First-principles data

Crystal; Symmetry; Theory; Shear modulus G [GPa]; Young modulus [GPa]; experiment
Ir₂Hf; I4₁/amd; r²SCAN; 126; 326; -
TaZn₂N₃; Cmc2₁; r2SCAN+rVV10; 59; 159; -
Ag3SiSe4; I-42m; r2SCAN+rVV10; 9; 26; -
TaW4N6; P63/mcm; r²SCAN; 222; 547; -
NiPTe₃; C2/m; r2SCAN+rVV10; 19; 48; -
Ga₂MoTi₃; P3̄m1; r²SCAN; 79; 202; -
AuLaTe₂; Pbcm; r2SCAN+rVV10; 21; 54; -
Sn₂₄Ge₇WTe₃₂; R3m; r2SCAN+rVV10; 20; 52; -
GeI2F2; C2/c; r2SCAN+rVV10; 6; 16; -
MoVC; P3m1; PBEsol; 154; 387; -
Cu₇Li₆; R3̄m; r²SCAN; 28; 72; -
CoBa₃O₅; Pnma; r²SCAN; 28; 74; -
NiGeSb; Pbca; r2SCAN+rVV10; 69; 173; -
NiY₅S₄; C2/m; r2SCAN+rVV10; 51; 129; -
Au₂CdGeSe₂S₂; C2; r2SCAN+rVV10; 13; 36; -
Sn₇MnHg₈Ag₁₆Se₃₂; Cm; r2SCAN+rVV10; 10; 28; -
Nd2CdSb4; P-4m2; r2SCAN+rVV10; 31; 79; -
Co₃Mn₂Si; P6₃/mmc; r²SCAN; 85; 217; -
Zn₂CdMgS₄; Pc; r2SCAN+rVV10; 25; 66; -
Bi₂Ba₄O; I4mm; r²SCAN; 20; 49; -
NiAs-type BiNi; P6₃/mmc; r2SCAN+rVV10; 44; 115; -
Ti2NbC2; C2/c; r²SCAN; 128; 315; -
reidite-type HfSiO₄; -; r²SCAN; 123; 319; HfSiO4 (I41/amd): Young's modulus 297 GPa (powder, nanoindentation)
cubic inverse perovskite Ba₃SbN; -; r²SCAN; 29; 71; -
Na₄OBr₂; I4/mmm; r2SCAN+rVV10; 18; 45; -
Ba₂F₅; Ibam; r2SCAN+rVV10; 28; 73; -
Al₃Zr₁₀Sb₃; P6̄2m; r²SCAN; 63; 160; -
Cu₈AuB₇C₃₂N₃₂; P4̄2m; r²SCAN; 7; 21; -
NbSnS₂; P6₃/mmc; r²SCAN; 33; 87; -
TaHfAs; Pnma; r²SCAN; 93; 239; -
Ir₃Y₅; P4/ncc; r²SCAN; 30; 81; -
Ni₅SiB; Cc; r²SCAN; 66; 180; -